Se1 Sn2 Te1, 2D slab by DFT-PBE → ionization potential (IP) 3.79 eV
Ba1 Cl2 F2 Sr1 (Imma, no. 74), (110) surface plane, 6.5 Å thick layer by HSE06@PBE → ionization potential (IP) 7.53 eV
Br2 Cl3 Na5 (C2/m, no. 12), (100) surface plane, 9.1 Å thick layer by BLYP → ionization potential (IP) 5.89 eV
Mg1 O4 Zn3 (Cm, no. 8), (010) surface plane, 8.1 Å thick layer by DFT-PBEsol → ionization potential (IP) 5.86 eV
S2 W1, 2D slab by DFT (LDA) → ionization potential (IP) 5.93 eV
SiC (P-6m2), (11-20) surface, 10.8 Å film by vdW-DF → ionization potential (IP) 5.13 eV; vs experiment: SiC (phase not stated): ionisation energy 6.5 eV (approximate value)
Pb3 S1 Se1 Te1 (P3m1, no. 156), (112̄0) surface plane, 8.9 Å thick layer by DFT-HSE06 → ionization potential (IP) 5.18 eV
SnGe (R-3m), (0001) surface, 21.5 Å film, hydrogen-capped by DFT-PBE → ionization potential (IP) 4.63 eV
Al3 As2 P1 (Cc, no. 9), (010) surface plane, 17.9 Å thick layer by revPBE → ionization potential (IP) 5.35 eV
wurtzite CdS (P63mc), (10-10) surface, 14.6 Å film by PBE+D3(BJ) → ionization potential (IP) 5.96 eV; vs experiment: CdS (P63mc): ionisation energy 7.26 eV (photoemission)
In2TeS, sheet by HSE06@PBE (remark: doubtful) → ionization potential (IP) 6.12 eV
Ge1 O4 Si1 (P2₁, no. 4), (100) surface plane, 4.4 Å thick layer by DFT-PBE → ionization potential (IP) 8.27 eV
O3 Rh2 (R3̄c, no. 167), (0001) surface plane, 7.0 Å thick layer by DFT-PBE → ionization potential (IP) 4.88 eV
wolframite-type ZnWO₄, (001) surface plane, 10.0 Å thick layer by HSE06@PBE → ionization potential (IP) 9.02 eV
1T-SnSe₂, 2D slab, number of layers: 4 by DFT-PBE → ionization potential (IP) 5.64 eV
B3 In1 P2 Sb2 (R3m, no. 160), (112̄0) surface plane, 7.4 Å thick layer by HSE03 → ionization potential (IP) 5.23 eV